First-principles data

With PBEsol, we obtain for YSc₂In₃N₆ in C2/m, monoclinic (+1.5% biaxial strain in the (010) plane, other dimensions held) (remark: doubtful) a directional harmonic mean hole mass ⟨1/mh*⟩⁻¹ of 0.558 m0.
Calculations on diamond-cubic Ge in Fd3̄m, cubic with PBEsol (remark: doubtful: it includes the strain energy of another functional's geometry) yield a relative energy ΔE vs. the lonsdaleite-type polymorph of -17.01 meV atom⁻¹.
With PBE, we obtain for Lu₃NbO₇ in Cmcm, orthorhombic (remark: doubtful) an average electron effective mass of 1.71 m0.
Calculations on Fe₃CoB₄ in Pm, monoclinic with RPBE yield an electronic density of states near the Fermi level (within about 0.2 eV) of 0.676 states/eV per atom, a spin polarisation in the vicinity of the Fermi level of -66.76 % and a maximum atom-resolved spin moment of 1.357 μ_B.
With PBE, we obtain for YFe₃ in R3̄m, rhombohedral a total magnetic moment per atom of 1.38 μ_B/atom. Experimentally, it has a saturation moment per atom of 1.25 μB.
Calculations on an ultrathin sheet of InScSTe₂ (+1% biaxial strain in its plane) with LDA (remark: doubtful) yield an ionization potential (IP) of 5.20 eV.
With PET-OMat-S (machine-learned potential), we obtain for Ca₂Ag₃Ga₃ in Pm, monoclinic an E_form of -0.30 eV atom⁻¹.
With PET-OMAD-S (machine-learned potential), we obtain for CoB in Pnma, orthorhombic (+1% uniaxial strain along [100]) a volume of 7.5 A^3/atom. Experiment gives unstrained CoB (Pnma) a volume of 7.86 Å³/atom (diffraction).
With r2SCAN, we obtain for SnCdS₂ in P4/mmm, tetragonal (+3% uniaxial strain along [100]) an electronic density of states near the Fermi level (within about 0.2 eV) of 0.157 states/eV per atom, a mean Fermi velocity ⟨vF⟩ of 6.802 10⁵ m/s, a strain energy per atom of 3.800 meV atom⁻¹ and a longitudinal stress in uniaxial tension (+) or compression (−) of 1.999 GPa.
With LDA, we obtain for VWSSe3 in P3m1 (on the lattice of NbWSSe3) a total magnetic moment per atom of 0.11 μ_B/atom.
With PET-OMat-S (machine-learned potential), we obtain for D023 TiAl₃ a polycrystalline shear modulus in the Voigt-Reuss-Hill approximation of 70.87 GPa, a polycrystalline Young's modulus (Hill) of 172.1 GPa, a single-crystal elastic constant C11 of 181.9 GPa, a single-crystal elastic constant C12 of 66.28 GPa, a single-crystal elastic constant C13 of 56.64 GPa and a single-crystal elastic constant C33 of 180.4 GPa. Experimentally, TiAl3 (tI8, I4/mmm) has a shear modulus of 93 GPa (polycrystal, average of single-crystal constants) and a Young's modulus of 215.7 GPa (polycrystal, average of single-crystal constants).
Calculations on K2NiF4-type Sr₂MnO₄ with PBEsol (remark: not the ground state) yield a total magnetic moment per atom of 0.43 μ_B/atom.
Calculations on Re₂Mo₂S₃Te₅ in Pm, monoclinic with PBE+D3(BJ) yield an electronic density of states near the Fermi level (within about 0.4 eV) of 0.199 states/eV per atom.
With PBE+D3(BJ), we obtain for SiCO₄ in Cmmm, orthorhombic a volume of 7.7 A^3/atom.
Calculations on Zn₄Ta₂O₉ in P3̄c1, trigonal (-0.5% biaxial strain in the (0001) plane) with r2SCAN yield a lattice parameter a of 5.158 angstrom, a unit-cell parameter c of 14.23 angstrom, a calculated density of 7.774 g/cm³, a nearest-neighbor distance averaged over all atoms of 1.949 angstrom, a shortest O–X distance (X in the first shell) of 1.894 angstrom and a d_max from O to its first coordination shell of 2.308 angstrom.
Calculations on Ti₃V₃C₄Si₂ in P3m1, trigonal with LDA yield an electronic density of states near the Fermi level (within about 0.4 eV) of 0.461 states/eV per atom.
Calculations on tetragonal Ta in P4₂/mnm, tetragonal with EAM (force field) yield a volume of 18.3 A^3/atom. Experiment gives Ta (P-421m) a volume of 18.34 Å³/atom (diffraction).
With PBEsol, we obtain for IrCu₅ in R3̄m, rhombohedral an electronic density of states near the Fermi level (within about 0.2 eV) of 0.626 states/eV per atom.
With PBEsol, we obtain for Ti4CN in I-4m2 (-0.5% biaxial strain in the (001) plane) a strain perpendicular to the (001) plane of 0.278 %.
With r2SCAN, we obtain for NaTlSe₂ in I4̄m2, tetragonal a calculated density of 6.096 g/cm³, a nearest-neighbor distance averaged over all atoms of 2.960 angstrom, a lattice parameter a of 3.324 angstrom, a unit-cell parameter c of 18.99 angstrom and a mean bond length between the Na site and its 4 nearest neighbours of 2.839 angstrom.
Calculations on Sr2RuSnO6 in I4/m (+0.8% uniaxial strain along [001]) with PBEsol yield an electronic density of states near the Fermi level (within about 0.2 eV) of 0.466 states/eV per atom, a spin polarisation in the vicinity of the Fermi level of -99.02 % and a maximum atom-resolved spin moment of 1.359 μ_B.
Calculations on Li₂TaNbO₆ in R3̄, rhombohedral with r2SCAN (remark: doubtful: it includes the strain energy of another functional's geometry) yield an E_form of -2.82 eV atom⁻¹.
With revTPSS, we obtain for WVO₄ in Cmmm, orthorhombic (remark: doubtful: it includes the strain energy of another functional's geometry) an E_form of -2.07 eV atom⁻¹.
With r2SCAN, we obtain for Ti₂N₂O in Cmc2₁, orthorhombic (remark: doubtful) a directional harmonic mean hole mass ⟨1/mh*⟩⁻¹ of 2.034 m0.
Calculations on Hf₃SnO₈ in P4/mmm, tetragonal with GLLB-SC yield a directional harmonic mean hole mass ⟨1/mh*⟩⁻¹ of 0.865 m0.
Calculations on CoAgAl in I4mm (+1.6% uniaxial strain along [001]) with RPBE yield a computed bandgap energy of 0.00 eV.
Calculations on fcc Co (+1.5% uniaxial strain along [111]) with SevenNet-l3i5 (machine-learned potential) yield a strain energy per atom of 1.987 meV atom⁻¹ and a longitudinal stress in uniaxial tension (+) or compression (−) of 3.959 GPa.
Calculations on MnPS₃ in C2/m, monoclinic (-3% uniaxial strain along [100]) with rev-vdW-DF2 yield a total magnetic moment per atom of 0.00 μ_B/atom.
Calculations on a sheet of GaSe with PBEsol yield an ionization potential (IP) of 5.88 eV.
Calculations on 2H-SiC in P6₃mc, hexagonal (started as wurtzite) with LDA (remark: doubtful: it includes the strain energy of another functional's geometry) yield an energy relative to the P3m1 phase of 3.19 meV atom⁻¹.
With PBE+U, we obtain for MgGd₂PtO₆ in P2₁/c, monoclinic an E_form of -2.89 eV atom⁻¹.
Calculations on an ultrathin sheet of ZrNBr with HSE06 yield an ionization potential (IP) of 7.16 eV.